{"formula": "marcasite-type OsP2", "case": "temperature: 300, grain: 50", "xc": "r2SCAN meta-GGA", "τ_4ph⁻¹/τ_tot⁻¹ for heat-carrying modes (r2SCAN-BTE, T = 300 K) [%]": 1, "phonon mean free path at 50% cumulative lattice thermal conductivity at room temperature (BTE, r2SCAN) [nm]": 172.8, "bulk-normalised phonon thermal conductivity κph/κph,bulk at grain size d = 50 nm and T = 300 K (r2SCAN) [%]": 32}
{"formula": "CuAlGe2As4", "sg": "I-4", "xc": "r2SCAN+rVV10", "lowest optical phonon frequency at Γ [cm^-1]": 80, "highest zone-centre phonon wavenumber with the longitudinal-optical (LO) correction [cm^-1]": 372}
{"formula": "Ra2SrI6", "sg": "I4/mmm", "xc": "r2SCAN+rVV10", "ΔHf [eV/atom]": -1.98}
{"formula": "Hf2ZrHgB4", "sg": "P-6m2", "xc": "r2SCAN meta-GGA", "electrical resistivity at 300 K [μΩ·cm]": 10.3}
{"formula": "Rb2GeBr4", "sg": "I4/mmm", "xc": "r2SCAN+rVV10", "calculated Eg [eV]": 1.19}
{"formula": "LaOs2B2", "sg": "Fddd", "xc": "r2SCAN meta-GGA", "logarithmic average phonon frequency ω_log in r2SCAN [meV]": 17.4, "r2SCAN-calculated λ × mean-squared phonon energy [meV²]": 329}
{"formula": "tetragonal TlReO4", "observed": "TlReO4 (P21/c): volume 18.22 Å³/atom (diffraction)", "xc": "r2SCAN+rVV10", "mean atomic volume [Å^3/atom]": 17.5}
{"formula": "Bi4Te2S", "sg": "R-3m", "xc": "optB86b-vdW", "magnetic moment per atom [μ_B/atom]": 0.00}
{"formula": "LiBeP", "sg": "P4/nmm", "xc": "r2SCAN+rVV10 with independent particles and HSE06's gap, where absorption reaches 1 per μm", "remark": "by direct transitions alone, 1.27 eV above the indirect gap", "photon energy at which the absorption coefficient reaches 1 μm⁻¹ [eV]": 3.03}
{"formula": "Y2ReOs2Al", "sg": "C2/m", "xc": "r2SCAN meta-GGA", "remark": "the magnetic order is undecided", "magnetic moment per atom [μ_B/atom]": 0.09}
{"formula": "TlBiSb", "sg": "P-6m2", "xc": "r2SCAN meta-GGA", "magnetic moment per atom [μ_B/atom]": 0.00}
{"formula": "Zr2Zn", "sg": "I4/mmm", "xc": "r2SCAN meta-GGA", "ρ [g/cm³]": 6.72, "formation energy ΔEcp relative to the most competing phases [meV per atom]": 18, "atomisation energy per atom [eV/atom]": 4.48, "density of states at the Fermi level [per eV per atom]": 0.94}
{"formula": "CsI4", "sg": "P2_1/c", "xc": "r2SCAN+rVV10", "magnetic moment per atom [μ_B/atom]": 0.00}
{"formula": "K4OCl2", "sg": "I4/mmm", "xc": "r2SCAN meta-GGA", "calculated smallest direct gap [eV]": 1.36}
{"formula": "BiSb3O6", "sg": "R-3m", "xc": "HSE06 hybrid DFT", "calculated Eg [eV]": 3.65}
{"formula": "Ga4P3HS", "sg": "Pmn21", "xc": "r2SCAN+D4, averaged at 300 K", "⟨mh*⟩ [m₀]": 0.33}